Calculated properties

According to MS0, InGa3S4 (space group R3m) (P = 8 GPa) has a calculated smallest direct gap of 2.061 eV.

According to DD-r2SCANH, tristrontium dibismuthide (space group R-3c) has a calculated smallest direct gap of 1.488 eV.

At the DFT-HSE06 level, MgSnHfO4 (space group Imma) shows a calculated smallest direct gap of 2.388 eV.

At the TASK level, copper germanium selenide (space group Cmc21) shows a calculated smallest direct gap of 0.481 eV. As measured, Cu2GeSe3 (Imm2) has a band gap of 0.78 eV.

At the DFT-HSE06 level, ZnCdSe4 (space group P21/c) (+6.75% [001]/[010] shear strain) shows a calculated smallest direct gap of 1.776 eV, an E(ε) − E(0) of 10.08 meV per atom and a shear stress of 2.097 GPa.

At the HSE06+D3(BJ) level, carbon disulfide (space group P42/mnm) (P = 1.5 GPa) shows a calculated smallest direct gap of 3.428 eV and an enthalpy relative to the Pnma phase of 17.44 meV per atom.

According to OFR2, PbMg2SeTe2 (space group Cm) (on the lattice of PbCd2SeTe2) has a calculated smallest direct gap of 2.107 eV.

According to DFT (LDA), C3H6O (space group P21/c) (P = 3 GPa) has a calculated smallest direct gap of 3.228 eV.

According to DFT (LDA), BaYSe2Cl (space group P4/mmm) has a calculated smallest direct gap of 1.538 eV.

At the CAM-B3LYP level, alpha-carbon tetrafluoride (P = 2 GPa) shows a calculated smallest direct gap of 15.54 eV.

According to HSE06+D3, C7H16F3NO3S (space group P-1) (P = 0.5 GPa) has a calculated smallest direct gap of 8.101 eV.

At the HSE06+D3(BJ) level, Ga3Se2S (space group P3m1) (P = 3 GPa) shows a calculated smallest direct gap of 2.144 eV.

According to HSE06+D3(BJ), C18H14N2S4 (space group P21/c) (biaxial ε∥ = +1%, (100) plane) has a calculated smallest direct gap of 3.174 eV, an E(ε) − E(0) of 0.135 meV per atom and a mean in-plane stress σ∥ (positive = tensile) of 0.196 GPa.

At the N12 level, Pb5CdSn2S8 (space group Cm) (lattice parameters set to Pb5CdSn2Se8 values) shows a calculated smallest direct gap of 1.456 eV.

According to r2SCAN-L, C8H7AsO2 (space group P21) has a calculated smallest direct gap of 2.572 eV.

At the HSE06+D3 level, C30H20 (space group P-1) (P = 2 GPa) shows a calculated smallest direct gap of 2.100 eV.